Simulation summary

tetragonal ZrNbN<sub>2</sub> (space group No. 123), ε_[001] = +1%, uniaxial by PET-OMat-S (machine-learned potential) → total energy per atom referenced to zero strain 1.746 meV per atom, uniaxial stress (+ tensile, − compressive) 4.651 GPa
orthorhombic WTi<sub>3</sub>Si<sub>4</sub> (space group No. 25) by PBE → cell length a 2.993 Å, b-axis lattice constant 8.171 Å, lattice parameter c 4.878 Å, ρ 6.122 g/cm^3, mean nearest-neighbor separation 2.629 Å
trigonal Ta<sub>2</sub>NbMoCo<sub>8</sub> (space group No. 156), ε_[0001] = -0.8%, uniaxial by PBE → average transverse strain 0.232 %
orthorhombic LiNi<sub>2</sub>Cu<sub>3</sub>F<sub>12</sub> (space group No. 65) by PBE+U → mean atomic volume 12 Å³ per atom
LaBiFe2O6 (space group R32), at 7.5 GPa by SevenNet-l3i5 (machine-learned potential) → mean atomic volume 12 Å³ per atom
hexagonal LaIr<sub>3</sub>Ge<sub>2</sub> (space group No. 191), ε_[1-100] = -1.5%, uniaxial by r2SCAN → mean atomic volume 18 Å³ per atom
hexagonal In<sub>2</sub>GaAlO<sub>6</sub> (space group No. 187), ε_[0001] = +1.6%, uniaxial by GW (G₀W₀@PBE) → computed smallest direct gap 3.274 eV
monoclinic ordered Hf<sub>0.5</sub>Ti<sub>0.5</sub>O<sub>2</sub> (space group No. 4), ε_[100] = +1%, uniaxial by SCAN (remark: doubtful) → effective mass of electrons 2.83 m₀
rock-salt SnSe (space group Fm-3m), +1.6% biaxial strain in the (001) plane by PBEsol (remark: without LO-TO splitting) → highest Γ-point phonon frequency 34 1/cm
Bi2FeAlO6 (space group P4/mmm), at 12 GPa by PBE → volume change -5.683 %
tetragonal ordered In<sub>0.75</sub>Ga<sub>0.25</sub>Te (space group No. 97) by PBE (remark: doubtful: it includes the strain energy of another functional's geometry) → ΔE<sub>f</sub> -0.2 eV per atom
rhombohedral barium titanate, +2% strain along [0001], no Poisson relaxation by MACE-MPA-0 (machine-learned potential) → total energy per atom referenced to zero strain 3.270 meV per atom, uniaxial stress (+ tensile, − compressive) 3.714 GPa
tetragonal Ni<sub>2</sub>V<sub>2</sub>N (space group No. 123) by SevenNet-0 (machine-learned potential) → elastic tensor component C<sub>44</sub> 50.21 GPa
orthorhombic EuAg<sub>3</sub>Au<sub>2</sub> (space group No. 65) by PBEsol → maximum local spin moment 6.585 Bohr magnetons
BaSrRu2O6 (space group Amm2) by rSCAN → computed VBM–CBM gap 0.0 eV
cubic LaYTi<sub>2</sub>O<sub>6</sub> (space group No. 225) by PBEsol → mean density of states in a window of roughly ±0.2 eV centred on E<sub>F</sub> 0.381 states/eV per atom
Ge2ScGa3S8 (space group C222) by PBE → ΔE<sub>f</sub> -0.6 eV per atom
hexagonal Ag<sub>9</sub>InSn<sub>2</sub> (space group No. 187), +2.4% (11-20) biaxial strain by PET-OMat-S (machine-learned potential) → mean atomic volume 20 Å³ per atom
Zr2InSe3 (space group P-3m1) by PET-OMat-S (machine-learned potential) (remark: without LO-TO splitting) → highest Γ-point phonon frequency 241 1/cm
trigonal Ta<sub>3</sub>Nb<sub>3</sub>Ru<sub>2</sub>C<sub>4</sub> (space group No. 164), ε_[1-100] = -2%, uniaxial by PBE → mean density of states in a window of roughly ±0.4 eV centred on E<sub>F</sub> 0.566 states/eV per atom, total energy per atom referenced to zero strain 5.812 meV per atom, uniaxial stress (+ tensile, − compressive) -7.076 GPa
orthorhombic titanium monosilicide (TiSi) (space group No. 65) by PBEsol → ΔE<sub>f</sub> -0.6 eV per atom; vs observed: TiSi (Pnma): formation enthalpy -143 kJ/mol (mass spectrometry)
rhombohedral MgZn<sub>5</sub>O<sub>6</sub> (space group No. 146) by PBEsol → mean atomic volume 12 Å³ per atom
orthorhombic ordered Hf<sub>0.25</sub>Ti<sub>0.75</sub>O<sub>2</sub> (space group No. 65), +0.75% (010) biaxial strain by PBEsol → hole effective mass (harmonic mean over directions) 2.414 m₀, total energy per atom referenced to zero strain 2.121 meV per atom, average in-plane stress (σ<sub>xx</sub> + σ<sub>yy</sub>)/2 (tensile > 0) 4.512 GPa
15R-silicon carbide (space group No. 160) by WC → effective mass of electrons 0.35 m₀; vs observed: electron mass 1 m_e (15R)
In3ScO6 (space group R3) by revPBE → effective mass of electrons 0.27 m₀
cinnabar (mercury sulfide), (0001) biaxial strain, ε<sub>∥</sub> = -3%, ε<sub>⊥</sub> = 0 by PET-OMat-S+D3(BJ) (machine-learned potential) → total energy per atom referenced to zero strain 8.261 meV per atom, average in-plane stress (σ<sub>xx</sub> + σ<sub>yy</sub>)/2 (tensile > 0) -2.049 GPa
Na3As-type rubidium arsenide (space group No. 194), +2% (0001) biaxial strain by MACE-MPA-0 (machine-learned potential) → min. optical phonon freq. at Γ (imag. as negative) 34.01 1/cm
tetragonal BaSrPb<sub>2</sub>O<sub>6</sub> (space group No. 99) by r2SCAN → computed VBM–CBM gap 0.0 eV
wurtzite CuCl (space group P63mc), -1% uniaxial strain along [11-20] by PBE → total energy per atom referenced to zero strain 0.199 meV per atom, uniaxial stress (+ tensile, − compressive) -0.277 GPa
orthorhombic AlB<sub>2</sub>P<sub>3</sub> (space group No. 63), at a pressure of 2 GPa by HSE06@PBE → computed smallest direct gap 0.970 eV
orthorhombic Mn<sub>2</sub>PbSb<sub>3</sub>O<sub>8</sub> (space group No. 40) by PBE+U → mean atomic volume 17 Å³ per atom
InS, sheet by RPBE → E<sub>vac</sub> − E<sub>VBM</sub> 5.6 eV